DFT results

Within SOGGA, ordered Ga0.75Al0.25Sb (No. 38) (-1.2% uniaxial strain along [001]) is found to have a lowest zone-center optical phonon frequency (negative if imaginary) of 35.42 cm-1.
Within r2SCAN, ScAg3As2O8 (No. 12) (+3% uniaxial strain along [010], other dimensions held) (remark: without LO-TO splitting) is found to have a highest-frequency Γ mode without LO–TO splitting of 841 cm-1.
Within LAK, rock-salt GeC (Fm-3m) is found to have a computed Eg of 0.00 eV.
MgHfCuZn (No. 216) was studied in optPBE-vdW, where its elastic constant C44 equals 67.53 GPa, its ħω_p (directional average) equals 5.290 eV, its direction-averaged resistivity scaling figure of merit (ρ0λ) equals 11.59 10⁻¹⁶ Ω m², its ν (Hill average) equals 0.284, its vL (polycrystal) equals 4.402 km s⁻¹ and its polycrystalline transverse sound velocity equals 2.417 km s⁻¹.
Within DD-RSH-CAM, ordered Ga0.75Al0.25N (No. 121) (+2.4% biaxial strain in the (001) plane) is found to have a computed minimum direct band gap of 3.770 eV. In the lab, Ga0.75Al0.25N (alloy, P63mc) shows a band gap of 3.95 eV (film, 106 nm, 300 K, spectroscopic ellipsometry).
Li5CuO4 (C2/m) was studied in LDA+U (remark: doubtful), where its hole effective mass (harmonic mean over directions) equals 2.887 m_e.
Within PBEsol, LiLaS2 (No. 166) is found to have a hole effective mass (harmonic mean over directions) of 1.059 m_e, a Voigt–Reuss–Hill shear modulus of 22.91 GPa, a modulus of elasticity (Hill average) of 58.88 GPa, an elastic constant C11 of 96.37 GPa and an elastic constant C12 of 36.30 GPa.
Ge2Sc2Se5 (No. 160) was studied in rVV10, where its E_form equals -1.02 eV/atom.
Ba4AsCl5 (No. 71) was studied in PBEsol, where its E_form equals -2.26 eV/atom.
Within HSE06, SnTiGe2Te2 (No. 99) (+2.4% uniaxial strain along [001]) is found to have a computed Eg of 0.00 eV.
In2AlP3 (Cm) was studied in LDA, where its mean atomic volume equals 19.8 Å³ per atom.
Within PBEsol, Rh2CuAl3 (No. 65) is found to have a computed Eg of 0.00 eV.